{"compound": "rhombohedral Mg3IrO6", "space_group": "R-3", "system": "+2% equibiaxial strain in (0001)", "method": "MACE-MPA-0 (machine-learned potential)", "volume [Å³ per atom]": 11.5}
{"compound": "hexagonal Pd2B", "space_group": "P63/mmc", "method": "LDA", "volume [Å³ per atom]": 11.9, "measured": "Pd2B (Pnnm): volume 12.47 Å³/atom (diffraction)"}
{"compound": "tetragonal IrPd5Si3", "space_group": "I-4m2", "method": "HSE06", "lowest optical phonon at the zone centre (negative if imaginary) [cm⁻¹]": 78.86}
{"compound": "cubic La2MnAlSe6", "space_group": "Fm-3m", "method": "PET-OMat-S (machine-learned potential)", "formation energy [eV per atom]": -1.06}
{"compound": "monoclinic C8H6N2S6", "space_group": "P21/c", "system": "P = 1.5 GPa", "method": "HSE06+D3(BJ)", "volume [Å³ per atom]": 12.1, "measured": "C8H6N2S6 (P21/c) at ambient pressure: volume 13.60 Å³/atom (150 K, diffraction)"}
{"compound": "TiNb3S4Se4", "space_group": "P3m1", "method": "HISS", "largest spin moment on one atom [μB]": 0.654}
{"compound": "orthorhombic MoP2", "space_group": "Cmc21", "system": "P = 9 GPa", "method": "PET-OMat-S (machine-learned potential)", "volume [Å³ per atom]": 14.1}
{"compound": "rhombohedral Sn5S2SeTe2", "space_group": "R-3m", "system": "P = 4 GPa", "method": "PBEsol", "volume [Å³ per atom]": 25.3}
{"compound": "rhombohedral LuSbO3", "space_group": "R3m", "method": "MACE-MPA-0 (machine-learned potential)", "volume [Å³ per atom]": 17.1}
{"compound": "tetragonal PbSiGe6", "space_group": "I-4", "system": "-2.25% equibiaxial strain in (110)", "method": "GFN1-xTB (tight binding)", "density of states within about 0.2 eV of the Fermi level [states/eV per atom]": 0.056, "energy relative to the unstrained cell [meV/atom]": 9.482, "mean in-plane stress, positive in tension [GPa]": -2.486}
{"compound": "tetragonal Hf3Mn2Ag", "space_group": "P4/mmm", "method": "SevenNet-l3i5 (machine-learned potential)", "remark": "without LO-TO splitting", "highest zone-center phonon frequency [cm⁻¹]": 226}
{"compound": "rhombohedral Tl4MnSnF12", "space_group": "R-3m", "method": "optB88-vdW", "remark": "doubtful", "mean electron effective mass [electron masses]": 7.83}